Task: estimate the PET-OMat-S (machine-learned potential) result for Zn3Cd3S2Se2Te2 [Pm] (1:1 superlattice).
Answer: E_form -0.59 eV per atom

Task: estimate the GGA-PBEsol result for LiAg [P-3m1] (3:3 superlattice).
Answer: density of states N(E) averaged over approximately EF ± 0.4 eV 0.336 states/eV per atom, isotropically averaged Drude plasma energy 7.170 eV, intraband plasma frequency ωp (E ∥ ab) 7.801 eV, ħω_p,c 5.703 eV, direction-averaged ρλ 9.747 10⁻¹⁶ Ω m² and basal-plane ρλ 8.287 10⁻¹⁶ Ω m²

Task: estimate the SCAN result for a sheet of Ti2Te2P (two layers, turned 180°, Te over Te).
Answer: electron work function 5.01 eV

Task: estimate the rigid-ion Morse (force field) result for TiSnO4 [Cmmm] (1:1 superlattice).
Answer: V/N 11.2 Å^3/atom

Task: estimate the DFT-LDA result for Ag2YInTe4 [I-4] (1:1 superlattice).
Answer: E_form -0.42 eV per atom

Q: What does PBE+D3(BJ) give for Nb2S2TeSe [R3m] (1:1 superlattice)?
A: The density of states N(E) averaged over approximately EF ± 0.4 eV is 0.749 states/eV per atom.

Q: What does MACE-MPA-0 (machine-learned potential) give for RuFe2 [Fmmm]?
A: The V/N is 12.9 Å^3/atom.

Q: What does r²SCAN give for Na2TaNbO6 [Pmm2] (1:1 superlattice)?
A: The V/N is 12.4 Å^3/atom.

Q: What does GGA-PBEsol give for FeNiSeTe [P3m1] (1:1 superlattice)?
A: The density of states N(E) averaged over approximately EF ± 0.4 eV is 1.113 states/eV per atom, the spin polarisation of the electronic states near the Fermi level is -42.11 % and the largest local spin magnetic moment μ_spin is 2.324 μB.

Q: What does PET-OMAD-S (machine-learned potential) give for Mg3Sb2As2P2 [Cmm2] (1:1 superlattice)?
A: The polycrystalline shear modulus in the Voigt-Reuss-Hill approximation is 9.31 GPa, the modulus of elasticity (Hill average) is 26.24 GPa, the maximum zone-centre vibrational frequency of the computational cell is 293.2 cm^-1, the Poisson's ratio (Hill) is 0.409, the longitudinal acoustic velocity (polycrystalline average) is 4.037 km/s and the transverse acoustic velocity vT in polycrystalline form is 1.585 km/s.

Task: estimate the PET-OMAD-S (machine-learned potential) result for HfVRe [Imma].
Answer: E_form -0.35 eV per atom

Q: What does PBE+D3 give for a sheet of BiSbSTe2 (two layers, parallel, Te over Te) (remark: doubtful)?
A: The electron affinity is 4.29 eV.

Task: estimate the GGA-PBE result for TiGaAl2Sb2As2 [Pmm2] (4:4 superlattice) (remark: doubtful).
Answer: density of states N(E) averaged over approximately EF ± 0.4 eV 0.420 states/eV per atom and spin polarisation of the electronic states near the Fermi level 80.14 %

Task: estimate the r²SCAN result for Ti4AlInN2 [P-6m2] (1:1 superlattice).
Answer: V/N 13.7 Å^3/atom

Q: What does GGA-PBE give for rock-salt TiN?
A: The density ρ is 5.366 g/cm3, the ⟨dNN⟩ is 2.123 Å, the a-axis lattice constant is 4.247 Å and the mean Ti–neighbor distance (6 nearest neighbors) is 2.123 Å.
When TiN (Fm-3m) is measured, the density is 5.4 g/cm³ (cubic (fcc)) and a = 4.239 Å (cubic).

Task: estimate the GGA-PBE result for W3Mo [P42/mmc].
Answer: density of states N(E) averaged over approximately EF ± 0.4 eV 0.505 states/eV per atom

Task: estimate the GGA-PBEsol result for MgZnTe2 [P-4m2].
Answer: E_form -0.59 eV per atom

Q: What does DFT-LDA give for ZnSnO2 [P4mm] (1:1 superlattice)?
A: The hole conductivity effective mass (directional harmonic mean) is 0.999 m_e and the maximum zone-centre vibrational frequency of the computational cell is 557.6 cm^-1.

Task: estimate the MS2 result for a nanosheet of MoS2 (bilayer, one layer rotated by 180°, S directly above Mo).
Answer: electron affinity 4.32 eV

Task: estimate the GGA-PBEsol result for La4BiSbO4 [P4/nmm] (2:2 superlattice).
Answer: V/N 22.5 Å^3/atom

Task: estimate the GGA-PBE result for cubic perovskite LaScO3.
Answer: calculated band gap Eg 2.82 eV
Experiment gives LaScO3 (Pnma) a band gap of 6.0 eV (onset of optical conductivity).

Task: estimate the revPBE result for CdMgZn2Se2S2 [P3m1] (4 + 4 superlattice).
Answer: hole conductivity effective mass (directional harmonic mean) 0.453 m_e

Task: estimate the PBE+D3 result for a nanosheet of InSbTe3 (bilayer, one layer rotated by 180°, Te directly above Sb) (remark: doubtful).
Answer: electron affinity 4.24 eV

Task: estimate the GGA-PBE result for Nb3AsP2 [Imm2].
Answer: density of states N(E) averaged over approximately EF ± 0.4 eV 0.286 states/eV per atom